Simulation summary

According to DFT (PBE), the (11-20) TiIn surface in P-6m2 (film thickness 4.6 Å) has a mean density of states in a window of roughly ±0.2 eV centred on E_F of 0.848 states/eV per atom, a spin polarization ratio near the Fermi energy of 19.55 % and a largest on-site spin moment of 0.699 μB. In the lab, InF3 (R-3c) shows a band gap of 8.2 eV. At the HSEsol level, indium(III) fluoride in R-3c shows a theoretical bandgap energy of 6.21 eV. As measured, BaHfS3 (Pnma) has a = 7.002, b = 9.915, c = 6.995 Å (on the paper's own axes). At the r2SCAN meta-GGA level, barium hafnium sulfide in Pnma shows a mass density of 5.577 g/cm3, an avg. NN distance r_NN of 2.650 Å, a lattice parameter a of 7.046 Å, a length of lattice vector b of 9.945 Å, a c lattice constant of 7.003 Å and a mean interatomic distance between hafnium and its 6 nearest neighbouring atoms of 2.524 Å. At the DFT (PBEsol) level, InGaAl2O6 in Cm (remark: doubtful: the cell and its end members may not have kept one structure) shows a mixing energy relative to GaAlO3 and InAlO3 in the C2/m structure of 48.98 meV/atom. According to AM05, the (010) MgCd2HgSe4 surface in Cm (film thickness 10.7 Å) has an E_surf of 0.32 J m⁻². At the DFT (PBE) level, ZnCd2Mn3Te6 in P312 (remark: not the ground state) shows a mass density of 6.473 g/cm3, an avg. NN distance r_NN of 2.926 Å, a lattice parameter a of 7.288 Å, a c lattice constant of 6.808 Å, a mean interatomic distance between cadmium and its 6 nearest neighbouring atoms of 3.004 Å and a mean interatomic distance between zinc and its 6 nearest neighbouring atoms of 3.023 Å. At the optB88-vdW level, WMo2ReSe8 in Imm2 shows a mean density of states in a window of roughly ±0.4 eV centred on E_F of 0.224 states/eV per atom. At the DFT (PBE) level, the (0001) TiTa2 surface in P-3m1 (film thickness 11.3 Å) shows a theoretical bandgap energy of 0.00 eV. In the lab, GaS (P63/mmc) shows a = 3.586 Å (GaS type) and a density of 3.86 g/cm³ (298 K). According to PBE+D3(BJ), 2H-gallium(II) sulfide has a lattice parameter a of 3.606 Å, a c lattice constant of 15.46 Å, a mass density of 3.884 g/cm3, an avg. NN distance r_NN of 2.355 Å and an average interlayer spacing of 7.728 Å. According to DFT-LDA, the V_H (q = 0) defect in a sheet of Si3H (supercell size: 32 atoms) has an E_vac − E_CBM of 4.61 eV. According to GFN1-xTB (tight binding), AlIn2Ga2P5 in I-4m2 has a B_0 of 72 GPa. According to PBE+D3(BJ), HfTiN2BrCl in Pm has a mass density of 5.444 g/cm3, an avg. NN distance r_NN of 2.215 Å, a lattice parameter a of 8.040 Å, a length of lattice vector b of 3.423 Å, a c lattice constant of 9.107 Å and a lattice parameter β (conventional cell) of 115.9 °. At the DFT (PBEsol) level, the C_N (q = 0) defect (site 2 of 2) in Ti5CN4 in C2/m (supercell size: 30 atoms) shows a mean density of states in a window of roughly ±0.4 eV centred on E_F of 0.344 states/eV per atom. According to DFT (PBEsol), Zr2NiPtGe2 in P-4m2 has a theoretical bandgap energy of 0.51 eV. According to r2SCAN+rVV10, a neutral Hf vacancy (site 2 of 2) in Hf3ZrSe8 in P-3m1 (36-atom cell) (remark: doubtful: the moment doesn't fit the electron count, so bands are partly filled on this k-mesh) has a total spin moment m_s of the cell of 2.25 μB and a largest on-site spin moment of 0.244 μB. At the DFT (PBEsol) level, the (010) FeB-type YNi surface (film thickness 4.1 Å) shows an E_surf of 1.37 J m⁻².